Calculated properties

## 3C-SiC
HSE06@PBE results
computed minimum direct band gap: 5.746 eV
lab value: smallest direct gap = 6.0 eV (3C, 298 K)

## In3P2As [I-4m2, no. 119], (100) surface, 8.5 Å film
HSE03 results
computed minimum direct band gap: 1.528 eV

## CuPt-ordered InSb0.5As0.5 [R3m, no. 160], (11-20) surface, 4.4 Å film
HSE06 results
computed minimum direct band gap: 2.147 eV
lab value: InSb0.5As0.5 (alloy, zinc blende, F-43m): band gap = 0.11 eV (film, 5 K, magneto-infrared transmission)

## SnBiSbSe4 [R3m, no. 160], atomically thin sheet, 1 layer
HSE06 results
computed minimum direct band gap: 1.117 eV

## HgP4 [P21/c, no. 14]
LDA results
computed minimum direct band gap: 0.591 eV

## diamond-cubic Ge, (110) surface, 18.3 Å film, hydrogen-capped
HSE06 results
computed minimum direct band gap: 1.053 eV

## ilmenite-type MgSnO3 [R-3], (0001) surface, 9.4 Å film
PBEsol results
computed minimum direct band gap: 3.137 eV

## LaYO3 [P-3m1, no. 164], (11-20) surface, 3.8 Å film
PBEsol results
computed minimum direct band gap: 2.941 eV

## cubic BP, (110) surface, 20.9 Å film
PBE results
computed minimum direct band gap: 1.427 eV
lab value: BP (F-43m): smallest direct gap = 4.25 eV (film, photo- and electroreflectance)

## Ge2Bi3SbTe8 [Pm, no. 6], atomically thin sheet, 1 layer
HSE06@PBE results
computed minimum direct band gap: 1.352 eV

## Cd3SSeTe [P3m1, no. 156], (11-20) surface, 8.8 Å film
PBE results
computed minimum direct band gap: 1.349 eV

## Si3N4, (0001) film, about 7 Å thick, with Sb for the outermost N
HSE06@PBE results
computed minimum direct band gap: 2.358 eV

## ordered Ga0.5Al0.5Sb [P-4m2, no. 115], (100) surface, 15.2 Å film
PBE+D3 results
computed minimum direct band gap: 0.638 eV

## TiSnS4 [Imma, no. 74], (110) surface, 7.6 Å film
r2SCAN results
computed minimum direct band gap: 0.852 eV

## Al2NP [P3m1]
HSEsol results
computed minimum direct band gap: 0.185 eV

## wurtzite MgTe, (10-10) surface, 4.0 Å film
PBE+D3(BJ) results
computed minimum direct band gap: 2.857 eV
lab value: bulk MgTe (β, wurtzite, P63mc): band gap = 3.49 eV (direct)

## CdSb-type ZnAs, (001) surface, 11.5 Å film
r2SCAN results
computed minimum direct band gap: 1.036 eV

## GeBi2Se4 [R3m]
HSE03 results
computed minimum direct band gap: 0.432 eV

## PtS [P42/mmc, no. 131]
PBEsol results
computed minimum direct band gap: 0.456 eV
lab value: optical gap = 0.8 eV (tetragonal, B17, polycrystal)

## ordered PtS0.5SeTe0.5 [P3m1, no. 156], atomically thin sheet, 1 layer
PBE+D3(BJ) results
computed minimum direct band gap: 0.781 eV

## AgCoO2 [R-3m, no. 166], (11-20) surface, 5.7 Å film
PBEsol results
remark: doubtful: the gap is so narrow that the bands may be crossed or inverted
computed minimum direct band gap: 0.174 eV

## SnPtS2Se2 [P2/m], sheet, 2 layers
r2SCAN+D3(BJ) results
computed minimum direct band gap: 1.481 eV

## NbAs [I41md, no. 109], (110) surface, 8.5 Å film
TPSS results
remark: doubtful: the gap is so narrow that the bands may be crossed or inverted
computed minimum direct band gap: 0.087 eV

## rock-salt LaAs, (001) surface, 12.2 Å film
r2SCAN results
remark: doubtful: the gap is so narrow that the bands may be crossed or inverted
computed minimum direct band gap: 0.117 eV

## rutile SnO2 [P42/mnm, no. 136], (100) surface, 9.5 Å film
PBEsol results
computed minimum direct band gap: 1.594 eV
lab value: bulk SnO2 (P42/mnm): band gap = 3.3 eV (powder, diffuse-reflectance absorption edge)

## Sb2AsS2 [C2/m, no. 12], (110) surface, 7.3 Å film
PBEsol results
computed minimum direct band gap: 1.199 eV

## SnGeSe2 [P21/m], sheet, 2 layers
LDA results
computed minimum direct band gap: 0.832 eV

## high-pressure rhombohedral KO3Cl
r2SCAN results
computed minimum direct band gap: 5.587 eV
lab value: KO3Cl (P21/m): band gap = 8.0 eV (reflection and photoemission yield spectra)

## GaAlNP [R3m], (11-20) surface, 3.5 Å film
HSEsol results
computed minimum direct band gap: 3.632 eV

## ordered NaLiTe0.5Se0.5 [R3m, no. 160], (11-20) surface, 7.1 Å film
PBEsol+D3(BJ) results
computed minimum direct band gap: 2.211 eV

## AuAgI2 [R3m, no. 160], (11-20) surface, 6.8 Å film
PBE0@PBE results
remark: doubtful: the cells may differ in a second way, such as a distortion that only some of them made, so their differences needn't come from the stated change
computed minimum direct band gap: 3.241 eV

## Li2O [Fm-3m, no. 225], (110) surface, 14.7 Å film
HSE06@PBE results
computed minimum direct band gap: 4.864 eV